Computed values

According to rVV10, PbH<sub>3</sub>Br [Cmc2<sub>1</sub>] (remark: doubtful) has a directionally averaged hole effective mass (harmonic mean) of 1.004 m_0.

At the DFT-HSE06 level, MnSnPb [Ima2] shows a N(E) within ~0.2 eV of E<sub>F</sub> of 0.464 states/eV per atom, a spin polarization around the Fermi energy of -20.18 % and a maximum atom-resolved spin moment of 4.392 μB.

At the DFT-PBEsol level, V<sub>3</sub>Zn<sub>2</sub> [I4/mmm] (uniaxial strain ε = +1.5% along [110]) shows a N(E) within ~0.2 eV of E<sub>F</sub> of 0.741 states/eV per atom, an E<sub>strain</sub> of -0.550 meV atom⁻¹ and a uniaxial stress (+ tensile, − compressive) of -1.101 GPa.

At the DFT-r2SCAN level, Sn<sub>2</sub>CrTe<sub>2</sub>F<sub>2</sub> [P-4m2] (+1.5% biaxial strain parallel to (001)) (remark: not the ground state) shows a net magnetization of 0.00 μ_B/atom.

According to r2SCAN+D3(BJ), 1T-TiS<sub>2</sub> (+2% axial strain along [0001] at fixed cross-section) has a mean distance to the closest neighbouring atom of 2.418 angstrom, a smallest first-neighbour distance of sulfur of 2.418 angstrom and a maximum distance from S to its first-shell neighbors of 2.418 angstrom.

According to DFT-r2SCAN, SrIn<sub>3</sub> [Pm-3m] has an E<sub>form</sub> of -0.38 eV per atom.

According to DFT-HSE06, SrTa<sub>2</sub>O<sub>6</sub> [P-31m] (+1.2% biaxial strain parallel to (10-10)) has a c of 5.408 angstrom, a theoretical density of 6.831 g/cc, a mean distance to the closest neighbouring atom of 2.051 angstrom, a smallest first-neighbour distance of oxygen of 1.984 angstrom, a maximum distance from O to its first-shell neighbors of 1.993 angstrom and a strain perpendicular to the (10-10) plane of -0.848 %.

According to DFT-PBEsol, ordered Mg<sub>0.4</sub>Cd<sub>0.4</sub>Zn<sub>0.2</sub>S [P1] (P1 configuration, 55% heteroatomic pairs) has an energy difference ΔE with respect to the Cm ordered configuration of -1.267 meV atom⁻¹.

According to MACE-MPA-0 (machine-learned potential), α-Ga2O3 [R-3c] (-1.2% biaxial strain in the (10-10) plane) has an average volume per atom of 9.8 Å³/atom. As measured, unstrained Ga2O3 (C2/m) has a volume of 10.44 Å³/atom (273 K, diffraction).

According to PET-OMAD-S (machine-learned potential), LaLi<sub>5</sub> [F-43m] has an average volume per atom of 24.1 Å³/atom.

At the DFT-PBEsol level, LiAuH<sub>2</sub>S<sub>2</sub> [Pm] shows an average volume per atom of 15.6 Å³/atom.

According to optPBE-vdW, Ta7Mo [P4/mmm] (+2% biaxial strain in the (001) plane, other dimensions held) has a N(E) within ~0.2 eV of E<sub>F</sub> of 1.346 states/eV per atom and an average in-plane stress (tensile positive) of 7.936 GPa.